Computed values

When nickel-site gold (Au$_{Ni}$) in intermetallic ThNi$_2$ (Fd$\bar{3}$m, no. 227) (1 in every 16 substituted) is calculated with r2SCAN+rVV10, the average DOS within approximately ±0.4 eV of the Fermi level is 1.009 states/eV per atom.
When Cd$_5$HgS$_3$Te$_2$Se (Pm, no. 6) is calculated with PET-OMAD-S+D3(BJ) (machine-learned potential), the bulk modulus B$_0$ is 54 GPa.
We ran optB88-vdW on Cd substituting for Zn in hcp Zn (P63/mmc) (1 in 36) and found that its average DOS within approximately ±0.4 eV of the Fermi level is 0.238 states/eV per atom.
When a (11$\bar{2}$0)-oriented Cd$_2$ZnS$_2$Se surface (P3m1, no. 156) (6.2-Å-thick slab) is calculated with DFT (PBE), the IP is 5.84 eV.
We ran r2SCAN meta-GGA on a neutral missing arsenic atom (v$_{As}$) in Ga$_4$PAsSb$_2$ (P1, no. 1) (32-atom supercell, referenced to the pure elements) and found that its formation energy is 2.74 eV.
We ran rev-vdW-DF2 on a (010) film of PdAuSn8 (about 12 Å thick (on the ordered crystal's own axes), with In for the outermost Sn) (remark: doubtful) and found that its average DOS within approximately ±0.2 eV of the Fermi level is 0.435 states/eV per atom.
When a (100)-oriented beta-Ga$_2$O$_3$ surface (C2/m, no. 12) (17.9-Å-thick slab) is calculated with HSE06@PBE, the calculated VBM–CBM gap is 3.96 eV. In the lab, bulk Ga2O3 (β, C2/m) shows an optical gap of 4.7 eV (single crystal, (100) face, UV transmission).
When a neutral hafnium-on-zirconium antisite (Hf$_{Zr}$) in a sheet of HfZrS$_4$ (hafnium zirconium sulfide) (simulation box of 36 atoms) is calculated with DFT (PBEsol), the E$_{vac}$ − E$_{CBM}$ is 5.30 eV.
We ran r2SCAN+rVV10 on the (100) surface of VTaO4 (I-4m2) (7.7 Å film) and found that its magnetic moment is 0.33 μB/atom.
When the (10-10) surface of wurtzite ZnO (P63mc) (11.4 Å film) is calculated with DFT (PBE), the IP is 5.82 eV. Experiment gives it an ionisation energy of 7.82 eV ((10-10) face).
When the (100) surface of Ga$_2$Te$_5$ (gallium telluride) (I4/m, no. 87) (11.8-Å-thick slab) is calculated with r2SCAN+D3(BJ) (remark: doubtful: it includes the strain energy of another functional's geometry), the γ$_{surf}$ is 0.32 J m-2.
We ran DFT (PBE) on Li4ZnCd3As4 (P-43m) and found that its unit-cell parameter a is 6.239 Å.
We ran r2SCAN meta-GGA on hafnium-site lanthanum (La$_{Hf}$) in HfSiC$_2$ (R3m, no. 160) (1 in every 7 substituted) and found that its calculated widest band gap in the vicinity of the Fermi level is 0.799 eV and its calculated HOMO-LUMO energy gap ΔE$_{HL}$ is 0.799 eV.
When the (110) surface of IrO2 (P42/mnm) (9.6 Å film) is calculated with RPBE (remark: doubtful: it includes the strain energy of another functional's geometry), the γ$_{surf}$ is 1.27 J m-2.
We ran PBE+D3(BJ) on a neutral Ta vacancy (8-fold site) in Ta2Se (P4/nmm) (24-atom cell) and found that its average DOS within approximately ±0.4 eV of the Fermi level is 0.482 states/eV per atom.
We ran DFT (PBE) on the (110) surface of GaP (gallium phosphide) (9.7-Å-thick slab) and found that its E$_{vac}$ − E$_{CBM}$ is 4.28 eV. As measured, it has an electron affinity of 3.45 eV (single crystal, (110) face, cleaved surface, approximate preliminary value, photoemission).
When the (11-20) surface of NbS (P-6m2) (8.2 Å film) is calculated with WC, the average DOS within approximately ±0.2 eV of the Fermi level is 0.841 states/eV per atom.
We ran revPBE on RuCoIr$_2$Si$_8$ (ruthenium cobalt iridium silicide) (Cmmm, no. 65) and found that its average DOS within approximately ±0.4 eV of the Fermi level is 0.424 states/eV per atom.
When the (100) surface of Sc$_3$Al$_2$N$_5$ (scandium aluminum nitride) (C2/m, no. 12) (17.6-Å-thick slab) is calculated with PET-OMAD-S (machine-learned potential), the γ$_{surf}$ is 2.98 J m-2.
We ran DFT-LDA on Al$_5$PAs$_3$Sb (Cm, no. 8) (remark: doubtful) and found that its CBM effective mass is 0.34 m₀.
We ran DFT (PBE) on the (110) surface of KI (Pm-3m) (9.2 Å film) and found that its γ$_{surf}$ is 0.12 J m-2. Experimentally, KI (Fm-3m) has a surface energy of 0.139 J/m² ((001) face, extrapolated to 0 K, cleavage or contact angle).
When a (110)-oriented intermetallic InBi surface (F$\bar{4}$3m, no. 216) (7.1-Å-thick slab) is calculated with DFT (PBEsol), the γ$_{surf}$ is 0.35 J m-2.
When a (0001)-oriented hcp Tb surface (5.6-Å-thick slab) is calculated with DFT (PBE), the workfunction is 3.46 eV. Experiment gives Tb (P63/mmc) a work function of 3 eV (photoemission).
We ran DFT-LDA on a sheet of beta-GaS (P63/mmc) (2 layers) and found that its IP is 5.94 eV. Experimentally, GaS (P63/mmc) has an ionisation energy of 6.5 eV (ultraviolet photoemission in ultrahigh vacuum).